Simulation summary

| formula | space group | system | theory | remark | cell volume per atom [A^3/atom] | measured |
|---|---|---|---|---|---|---|
| zinc-blende BeSe | F-43m | - | r²SCAN-L | - | 17.2 | - |
| CaMg2 | P63/mmc | - | HSE | - | 28.6 | volume 28.74 Å³/atom (293 K, diffraction) |
| IrSb3 | Im-3 | - | RPBE | - | 26.4 | volume 24.73 Å³/atom (diffraction) |
| SmRh2 | Fd-3m | - | r²SCAN-L | - | 18.3 | volume 17.61 Å³/atom (diffraction) |
| α-Li2IrO3 | - | - | r²SCAN | - | 9.0 | - |
| SrBi2O6 | P-31m | - | revPBE+D3 | - | 16.2 | volume 15.77 Å³/atom (diffraction) |
| FeB-type YPt | - | - | PET-OMATPES (a learned potential that was trained on r²SCAN), at its own relaxed structure and not DFT's | - | 22.1 | - |
| CdSb | Pbca | - | HSE06+D3 | - | 27.6 | volume 28.46 Å³/atom (diffraction) |
| D023 HfAl3 | - | - | revTPSS | - | 16.8 | - |
| Zr2Ga | I4/mcm | - | rVV10 | - | 20.8 | volume 20.39 Å³/atom (diffraction) |
| BaCuSeF | P4/nmm | - | r²SCAN0 | - | 20.4 | - |
| In4(P2S6)3 | P21/c | - | r²SCAN0 | - | 23.4 | volume 22.39 Å³/atom (diffraction) |
| Rb2CuVS4 | Fddd | - | r²SCANh | - | 26.9 | volume 26.55 Å³/atom (293 K, diffraction) |
| wurtzite CuH | - | - | vdW-DF2 | - | 9.1 | volume 8.36 Å³/atom (diffraction) |
| LuNi | Pnma | - | r²SCAN | - | 18.5 | - |
| thio-LISICON Li4GeS4 | - | - | revPBE+D3 | - | 17.2 | volume 18.59 Å³/atom (diffraction) |
| SbTeI | C2/m | - | revPBE | it relaxed far from the starting structure | 53.7 | volume 34.63 Å³/atom (diffraction) |
| cubic VO | - | - | GGA-PBEsol | - | 9.2 | volume 8.74 Å³/atom (diffraction) |
| CsCl-type CsBr | - | on the r2SCAN+rVV10 structure | AFQMC | in a supercell of 4 atoms, carried to the infinite crystal by the RPA | 38.1 | - |
| NaBO2 | R-3c | - | PBE0 | - | 11.0 | volume 11.08 Å³/atom (diffraction) |
| TmPt3 | Pm-3m | - | SCAN | - | 16.2 | volume 16.48 Å³/atom (diffraction) |
| HgCdSBr | Cmmm | - | revPBE | - | 54.5 | - |
| B2 ScPt | Pm-3m | - | BEEF-vdW | - | 18.2 | volume 17.48 Å³/atom (diffraction) |
| Cu6Sn5 | C2/c | - | r²SCAN0 | - | 17.5 | volume 17.78 Å³/atom (diffraction) |
| Cs2TlAgBr6 | Fm-3m | - | r²SCAN-L | - | 34.9 | - |
| Sr2Si5N8 | Pmn21 | - | GGA-PBE | - | 12.4 | - |
| Sn2P2Se6 | P21/c | - | vdW-DF3-opt2 | - | 25.2 | volume 25.23 Å³/atom (diffraction) |
| C15 ZrCr2 | - | - | MS2 | - | 14.8 | volume 15.65 Å³/atom (diffraction) |
| B2 ScAg | Pm-3m | - | vdW-DF2 | - | 21.6 | volume 19.86 Å³/atom (diffraction) |
| CsCl-type TiRu | - | - | rVV10 | - | 14.9 | volume 14.47 Å³/atom (diffraction) |
| Cs2Hg3S4 | Ibam | - | r²SCAN0 | - | 29.8 | volume 29.19 Å³/atom (293 K, diffraction) |
| Mn7SiO12 | I41/acd | - | GGA-PBE | - | 10.6 | volume 10.38 Å³/atom (diffraction) |